| compound | symmetry | case | theory | remark | result | lab value |
|---|---|---|---|---|---|---|
| zinc lead oxide ZnPbO2 | P4mm | +1% uniaxial strain along [100] | rev-vdW-DF2 | - | lattice constant c 4.073 Å; density 7.724 g/cm³; mean distance to the nearest neighbour 2.115 Å; shortest distance from O to its first shell of neighbours 2.020 Å; longest distance from O to its first shell of neighbours 2.048 Å; mean transverse strain -0.483 % | - |
| GaBP2 | P3m1 | +2% biaxial strain in the (0001) plane | PW91 | - | volume 17 Å³ per atom | - |
| ordered Mg0.25Cd0.25Zn0.5S | P3m1 | -1.5% biaxial strain in the (0001) plane | mBJ | - | hole mass (harmonic mean over directions) 0.782 m_e | - |
| 3R-niobium disulfide | - | - | DFT-PBE | - | density of states within about 0.2 eV of the Fermi level 0.863 states/eV per atom; mean Fermi velocity 2.474 10⁵ m/s | - |
| zirconium aluminum germanide Zr4AlGe | P-6m2 | - | DFT-PBE | doubtful: it includes the strain energy of another functional's geometry | formation energy -0.5 eV per atom | - |
| intermetallic IrRhCo2 | P2/m | - | DFT-PBEsol | - | volume 13 Å³ per atom | - |
| lithium silver chloride Li4AgCl5 | R-3m | +2% uniaxial strain along [11-20], other dimensions held | DFT-PBE | - | mean distance to the nearest neighbour 2.604 Å; shortest distance from Li to its first shell of neighbours 2.576 Å; longest distance from Li to its first shell of neighbours 2.624 Å | - |
| Zr2CS2 | I4/mmm | - | rVV10 | - | formation energy -0.9 eV per atom | - |
| cadmium chloride | R-3m | +2% biaxial strain in the (0001) plane, other dimensions held | HSE06@PBE | - | calculated smallest direct gap 4.740 eV | unstrained CdCl2 (R-3m): band gap = 6.4 eV (single crystal, near-normal-incidence reflectance) |
| cubic perovskite PbMoO3 | - | at 6 GPa | DFT-PBEsol | without LO-TO splitting | highest zone-center phonon frequency 630 cm⁻¹ | - |
| SnBiSbTe4 | - | 2D sheet, +3% uniaxial strain in its plane, at right angles to a shortest lattice vector | DFT-PBEsol | - | ionization potential 5.1 eV | - |
| intermetallic Li2Pt7Pd7 | Cm | - | PET-OMat-S (machine-learned potential) | - | bulk modulus 171 GPa | - |
| ordered Ge0.4Si0.6 | C2/m | - | GFN1-xTB (tight binding) | - | hole mass (harmonic mean over directions) 0.204 m_e | - |
| indium aluminum phosphide InAl2P3 | Pmm2 | -3.6% biaxial strain in the (010) plane | DFT-PBE | - | energy relative to the unstrained cell 28.32 meV/atom; mean in-plane stress, positive in tension -5.661 GPa | - |
| intermetallic Ni2AgSn | Fm-3m | -3% uniaxial strain along [111] | DFT-PBEsol | - | lattice constant a 6.062 Å; density 10.27 g/cm³; mean distance to the nearest neighbour 2.551 Å; shortest distance from Sn to its first shell of neighbours 2.544 Å; longest distance from Sn to its first shell of neighbours 2.651 Å; mean transverse strain 0.844 % | - |
| tantalum pentoxide | Cmmm | - | PET-MAD-S 1.6 (machine-learned potential) | without LO-TO splitting | highest zone-center phonon frequency 819 cm⁻¹ | - |
| Cd3In2GeO8 | Cm | -1% uniaxial strain along [100] | DFT (r2SCAN) | - | calculated band gap 0.8 eV | - |
| Ti2CoSi | F-43m | +1% biaxial strain in the (001) plane | DFT (r2SCAN) | - | net magnetic moment 0.8 μB per atom | - |
| lithium magnesium tantalum oxide Li2MgTa2O7 | I4/mmm | - | DFT-PBEsol | - | volume 12 Å³ per atom | - |
| Bi4Ge | I4/mmm | - | DFT-PBE | - | density 10.18 g/cm³; mean distance to the nearest neighbour 3.218 Å; lattice constant a 3.779 Å; lattice constant c 20.75 Å; mean distance from the Ge site to its 8 nearest neighbours 3.158 Å | - |
| ordered AlAs0.5P0.5 | R3m | +0.5% biaxial strain in the (11-20) plane | DFT-PBEsol | - | static dielectric constant 11 | - |
| Fe5Co3Pt2 | P4/mmm | - | rev-vdW-DF2 | - | density of states within about 0.2 eV of the Fermi level 0.815 states/eV per atom; spin polarisation near the Fermi level -60.05 %; largest spin moment on one atom 2.999 μB | - |
| rock salt rubidium iodide | - | at 1.5 GPa | HSE06@PBE | - | calculated smallest direct gap 4.971 eV | RbI (rocksalt, Fm-3m) at ambient pressure: band gap = 6.1 eV |
| Sb2SeTe2 | - | 2D sheet, -1% uniaxial strain along a shortest lattice vector | DFT-PBEsol | without LO-TO splitting | highest zone-center phonon frequency 188 cm⁻¹ | - |
| B4SbAs3 | P-43m | - | PET-MAD-S 1.6 (machine-learned potential) | - | formation energy 0.0 eV per atom | - |
| bismuth ruthenium oxide BiRuO3 | R3c | -1.5% biaxial strain in the (0001) plane | DFT (r2SCAN) | - | density of states within about 0.2 eV of the Fermi level 0.644 states/eV per atom; energy relative to the unstrained cell 4.784 meV/atom; mean in-plane stress, positive in tension -3.874 GPa | - |
| WC-type NbN | P-6m2 | +3.6% shear strain between [1-100] and [11-20] | DFT-PBEsol | - | density of states within about 0.2 eV of the Fermi level 0.112 states/eV per atom; energy relative to the unstrained cell 8.242 meV/atom; shear stress 6.933 GPa | - |
| niobium molybdenum carbide Nb3Mo3C4 | P4mm | +0.8% biaxial strain in the (001) plane | DFT (r2SCAN) | - | volume 12 Å³ per atom | - |
| intermetallic Ag3Co | Imm2 | - | DFT-PBEsol | - | density 10.44 g/cm³; mean distance to the nearest neighbour 2.722 Å; lattice constant a 2.737 Å; lattice constant b 9.178 Å; lattice constant c 4.842 Å; mean distance from the Ag site to its 12 nearest neighbours 2.787 Å | - |
| ordered Hf0.25Zr0.75S2 | Pmm2 | - | r2SCAN0 | - | calculated smallest direct gap 2.709 eV | - |
| Ag2GaBSi2 | P-6m2 | - | PET-OMAD-S (machine-learned potential) | - | lowest optical phonon at the zone centre (negative if imaginary) -148.6 cm⁻¹ | - |
| ordered MgGe0.5Si0.5O3 | Cc | +4.5% shear strain between [100] and [010] | RPBE | - | calculated band gap 3.8 eV | - |